DFT results

* Ni4In3Sn3Sb2 in R3m: HSE03 calculated energy band gap 0.00 eV
* B1 YN, biaxial ε∥ = -0.5%, (111) plane: LDA cell volume per atom 14.0 A^3/atom [experiment: unstrained YN (Fm-3m): volume = 14.65 Å³/atom (diffraction)]
* IrNi3Ge2Si2 in Pm, uniaxial strain ε = -1.2% along [001]: r²SCAN cell volume per atom 13.2 A^3/atom
* MgCd3SeTe3 in P3m1, biaxial ε∥ = -3.6%, (0001) plane: LDA total energy per atom referenced to zero strain 22.11 meV per atom, direction-averaged in-plane stress σip (positive for tension) -2.925 GPa
* ZrTi3O8 in Pm, -1.2% uniaxial strain along [010]: PET-MAD-S 1.6 (machine-learned potential) cell volume per atom 12.0 A^3/atom
* BaLuMn2O6 in P4/mmm: PBEsol+DMFT calculated energy band gap 0.00 eV
* KZnN3O6 in R3: BEEF-vdW formation energy -0.67 eV atom⁻¹
* Cr5B3 in I4/mcm: SCAN+rVV10 density of states within about 0.4 eV of the Fermi energy 0.734 states/eV per atom
* TiTa2Si2 in P4/mbm: LAK density of states within about 0.2 eV of the Fermi energy 0.238 states/eV per atom
* N-Nb2O5 in C2/m, +3% equibiaxial strain in (100), other strain components zero: GGA-PBEsol lowest optical-branch frequency at the BZ center (negative for an imaginary mode) -264.3 cm⁻¹
* In2O2ClBr in Pmm2, in the unit cell of Tl2O2ClBr: vdW-DF-C09 CBM effective mass 0.32 m₀
* BaVAs2O8 in C2/m, at 5 GPa: GGA-PBEsol cell volume per atom 13.1 A^3/atom [experiment: BaVAs2O8 (P21/c) at ambient pressure: volume = 13.99 Å³/atom (diffraction)]
* TiPdPt6 in C2/m: r²SCAN cell volume per atom 15.2 A^3/atom
* CCl3F3Si in C2/m, ε = +2.4% along [100], all other strain components zero: rVV10 CBM effective mass 1.99 m₀
* MgHg4S5 in P3m1, ε = -3% along [1-100], all other strain components zero: HSE06 calculated energy band gap 0.72 eV
* MgZn4Se2Te3 in R3m: r²SCAN calculated energy band gap 1.15 eV
* ScPd2 in Fd-3m: PET-OMat-S (machine-learned potential) (remark: without LO-TO splitting) highest Γ-point phonon frequency 295 cm⁻¹
* Hf2Zr2S5Te3 in Pm, -2.4% uniaxial strain along [001]: r²SCAN+D3(BJ) a-axis lattice constant 6.497 angstrom, length of lattice vector b 3.743 angstrom, lattice parameter c 12.71 angstrom, density 5.838 g/cc, average nearest-neighbour interatomic distance 2.616 angstrom, smallest first-neighbour distance of hafnium 2.506 angstrom
* La4AsPTe2 in Pmm2: GGA-PBEsol density of states within about 0.2 eV of the Fermi energy 0.369 states/eV per atom
* F in Cmce: GW (G0W0@HSE06) calculated energy band gap 10.90 eV
* Eu2SnSeTe2 in Immm: PET-OMat-S (machine-learned potential) cell volume per atom 33.0 A^3/atom
* LaPdSb2 in P4/nmm, in the unit cell of UPdSb2: GGA-PBEsol average nearest-neighbour interatomic distance 2.880 angstrom, ⟨d⟩ from the La site to its 12 NNs 3.174 angstrom
* Ta11NbCr4 in Pm-3m, -2% uniaxial strain along [111]: r²SCAN density of states within about 0.4 eV of the Fermi energy 1.177 states/eV per atom, total energy per atom referenced to zero strain 1.473 meV per atom, uniaxial stress (+ tensile, − compressive) -1.841 GPa
* CuZnGaSe3 in Cm: MS-PBEl (remark: doubtful: it includes the strain energy of another functional's geometry) formation energy -0.45 eV atom⁻¹
* IrNi8 in I4/mmm: GGA-PBEsol formation energy 0.02 eV atom⁻¹
* TaMn4Mo5 in P4/mmm: GGA-PBEsol C13 182.3 GPa, C33 366.8 GPa, C44 67.21 GPa, largest atomic spin magnetic moment 1.196 Bohr magnetons, ν_VRH 0.374, polycrystalline longitudinal sound velocity 5.474 km s⁻¹
* Pb4CdSe5 in I4/mmm: GFN1-xTB (tight binding) cell volume per atom 25.9 A^3/atom
* S in C2/c: HSE06+D3 calculated energy band gap 3.23 eV [experiment: S (orthorhombic, Fddd): band gap = 2.6 eV]
* W5Ni4 in I4/mmm: GGA-PBEsol density of states within about 0.2 eV of the Fermi energy 0.768 states/eV per atom
* YBiO4 in I41/amd, -2.4% equibiaxial strain in (001), other strain components zero: r²SCAN average nearest-neighbour interatomic distance 2.023 angstrom, smallest first-neighbour distance of oxygen 1.980 angstrom, first-shell O bond distance (max.) 1.980 angstrom
* ScIrCoGe in F-43m, pressure: 10 GPa: r²SCAN cell volume per atom 13.7 A^3/atom
* Sr2Rh2Co in Immm: GGA-PBEsol cell volume per atom 21.1 A^3/atom